formula	space group	system	observed	theory	remark	result
MgScZr	No. 129	-	-	MACE-MPA-0 (machine-learned potential)	-	min. optical phonon freq. at Γ (imag. as negative) 65.75 1/cm
Y2Pt2Ni	No. 71	-	-	r²SCAN	-	E_form -1.00 eV per atom
HfCu6Ga	No. 123	-	-	r²SCAN	-	D(E) averaged from about 0.2 eV below to about 0.2 eV above E_F 0.477 states/eV per atom
Ge3S2Se2Te2	No. 156	-	-	rVV10	-	E_form -0.09 eV per atom
NbRu2Mn	No. 225	-	-	r²SCAN	-	mass per unit volume 9.844 g/cm³; average nearest-neighbor distance 2.676 Å; average nearest-neighbor distance around Mn (CN = 8) 2.676 Å
Sc2CF2	No. 166	-	-	PET-MAD-S 1.6+D3(BJ) (machine-learned potential)	-	volume per atom 12.9 Å3/atom
Rb2ZrBr6	No. 87	-	-	TASK	-	calculated electronic band gap 3.79 eV
NbRh2Hg	No. 69	-	-	r²SCAN	-	a-axis lattice constant 5.864 Å; length of lattice vector b 5.866 Å; unit-cell edge length c 7.412 Å; mass per unit volume 13.01 g/cm³; average nearest-neighbor distance 2.781 Å; average nearest-neighbor distance around Hg (CN = 12) 2.831 Å
PdPt7Si4	I-42m	-	-	WC	-	D(E) averaged from about 0.4 eV below to about 0.4 eV above E_F 0.290 states/eV per atom
Cs2Ag2HfSe2S2	No. 5	-	-	r²SCAN	-	volume per atom 30.9 Å3/atom
AgBrCl	No. 11	-	-	rVV10	-	E_form -0.52 eV per atom
KNaCa2Cl2Br4	Amm2	-	-	r²SCAN+D3(BJ)	-	one-third of the trace of the high-frequency dielectric tensor 2.889; long-wavelength index of refraction (isotropic average) 1.700
La2Y2O4TeSe	No. 38	+1% biaxial strain in the (001) plane	-	r²SCAN	-	distance from Y to its farthest first-shell neighbor 2.252 Å; ε_zz (z normal to the (001) plane) -0.623 %
FeSbS	No. 31	-	FeSbS (P21/c): volume = 16.59 Å³/atom (diffraction)	r²SCAN	doubtful	volume per atom 17.1 Å3/atom
potassium oxide (K2O)	No. 62	-	-	PET-MAD-S 1.6 (machine-learned potential)	-	bulk modulus B_0 28 GPa
NbAgCo4	No. 216	-	-	WC	doubtful	net spin moment 0.47 μB per atom